N2 O1 Si2 in Cmc2_1, no. 36 / optB88-vdW / elastic stiffness coefficient c33: 318 GPa / elastic stiffness coefficient c44: 135 GPa / elastic stiffness coefficient c66: 71.8 GPa
sphalerite (ZnS) / AM05 / elastic stiffness coefficient c33: 105 GPa / elastic stiffness coefficient c44: 49.2 GPa / elastic stiffness coefficient c66: 49.2 GPa; vs observed: C44 44.8 GPa (zincblende)
rutile ZnF2 in P42/mnm / rev-vdW-DF2 / elastic stiffness coefficient c33: 188 GPa / elastic stiffness coefficient c44: 33.7 GPa / elastic stiffness coefficient c66: 78.6 GPa; vs observed: C33 192.2 GPa, C44 39.5 GPa, C66 80.7 GPa
NaLiHSiB3O8 in P21/c / PBE0 / elastic stiffness coefficient c33: 128 GPa / elastic stiffness coefficient c44: 32.2 GPa / elastic stiffness coefficient c66: 29.0 GPa
B1 LiH / revPBE / elastic stiffness coefficient c33: 74.4 GPa / elastic stiffness coefficient c44: 46.6 GPa / elastic stiffness coefficient c66: 46.6 GPa; vs observed: C44 45.9 GPa (single crystal, 298 K, 7Li isotope, adiabatic)
NbN in Fm-3m / vdW-DF3-opt2 / elastic stiffness coefficient c33: 714 GPa / elastic stiffness coefficient c44: 74.4 GPa / elastic stiffness coefficient c66: 74.4 GPa; vs observed: C44 117 GPa (295 K, neutron scattering)
Al3 H6 K1 O14 S2 in R-3m, no. 166 / rVV10 / elastic stiffness coefficient c33: 80.7 GPa / elastic stiffness coefficient c44: 48.1 GPa / elastic stiffness coefficient c66: 67.8 GPa
rock salt YSb / RPBE / elastic stiffness coefficient c33: 133 GPa / elastic stiffness coefficient c44: 23.3 GPa / elastic stiffness coefficient c66: 23.3 GPa
C1 Cr2 Ga1 in P6_3/mmc, no. 194 / DFT-PBE / elastic stiffness coefficient c33: 315 GPa / elastic stiffness coefficient c44: 123 GPa / elastic stiffness coefficient c66: 116 GPa
cubic perovskite RbCaF3 / BEEF-vdW / elastic stiffness coefficient c33: 91.8 GPa / elastic stiffness coefficient c44: 21.6 GPa / elastic stiffness coefficient c66: 21.6 GPa
Ce1 O4 P1 in P2_1/c, no. 14 / DFT (LDA) / elastic stiffness coefficient c33: 213 GPa / elastic stiffness coefficient c44: 50.5 GPa / elastic stiffness coefficient c66: 43.8 GPa
hexagonal WC in P-6m2, no. 187 / DFT-PBEsol / elastic stiffness coefficient c33: 990 GPa / elastic stiffness coefficient c44: 321 GPa / elastic stiffness coefficient c66: 244 GPa; vs observed: C33 972 GPa (single crystal), C44 328 GPa (single crystal)
hcp Mg in P63/mmc / r²SCAN0 / elastic stiffness coefficient c33: 84.0 GPa / elastic stiffness coefficient c44: 28.6 GPa / elastic stiffness coefficient c66: 25.5 GPa; vs observed: C33 61.7 GPa (experimental value quoted from the AIP Handbook), C44 16.4 GPa (hcp, single crystal, 300 K), C66 16.8 GPa ((C11-C12)/2 from experimental constants quoted from the AIP Handbook)
BaSO4 in Pnma / LAK / elastic stiffness coefficient c33: 117 GPa / elastic stiffness coefficient c44: 5.2 GPa / elastic stiffness coefficient c66: 27.8 GPa
Ga1 S8 V4 in F-43m, no. 216 / vdW-DF2 / elastic stiffness coefficient c33: 105 GPa / elastic stiffness coefficient c44: 46.9 GPa / elastic stiffness coefficient c66: 46.9 GPa
rhombohedral LaAlO3 / vdW-DF3-opt2 / elastic stiffness coefficient c33: 389 GPa / elastic stiffness coefficient c44: 115 GPa / elastic stiffness coefficient c66: 90.8 GPa; vs observed: C33 411 GPa (Brillouin scattering and ultrasound), C44 121 GPa (Brillouin scattering and ultrasound), C66 93 GPa (Brillouin scattering and ultrasound)
perovskite NdScO3 / vdW-DF2 / elastic stiffness coefficient c33: 260 GPa / elastic stiffness coefficient c44: 81.8 GPa / elastic stiffness coefficient c66: 95.7 GPa
Bi2 Mn1 Te4 in R-3m, no. 166 / r²SCAN+D4 / elastic stiffness coefficient c33: 34.1 GPa / elastic stiffness coefficient c44: 15.8 GPa / elastic stiffness coefficient c66: 23.1 GPa
cubic Laves phase LaAl2 / DFT-HSE06 / elastic stiffness coefficient c33: 151 GPa / elastic stiffness coefficient c44: 43.2 GPa / elastic stiffness coefficient c66: 43.2 GPa
As3 Ir1 in Im-3, no. 204 / BEEF-vdW / elastic stiffness coefficient c33: 235 GPa / elastic stiffness coefficient c44: 77.2 GPa / elastic stiffness coefficient c66: 77.2 GPa
AlB2-type CrB2 / vdW-DF-cx / elastic stiffness coefficient c33: 442 GPa / elastic stiffness coefficient c44: 159 GPa / elastic stiffness coefficient c66: 236 GPa; vs observed: C33 343.3 GPa (single crystal, 300 K, rectangular parallelepiped resonance), C44 143.1 GPa (single crystal, 300 K, rectangular parallelepiped resonance), C66 233.2 GPa (single crystal, 300 K, rectangular parallelepiped resonance)
cubic RbBH4 in F-43m, no. 216 / r²SCAN+rVV10 / elastic stiffness coefficient c33: 40.5 GPa / elastic stiffness coefficient c44: 5.9 GPa / elastic stiffness coefficient c66: 5.9 GPa
Hf2SnC MAX phase in P6_3/mmc, no. 194 / SCAN / elastic stiffness coefficient c33: 272 GPa / elastic stiffness coefficient c44: 107 GPa / elastic stiffness coefficient c66: 93.5 GPa
AlTi4N3 in P63/mmc / DFT (LDA) / elastic stiffness coefficient c33: 401 GPa / elastic stiffness coefficient c44: 178 GPa / elastic stiffness coefficient c66: 169 GPa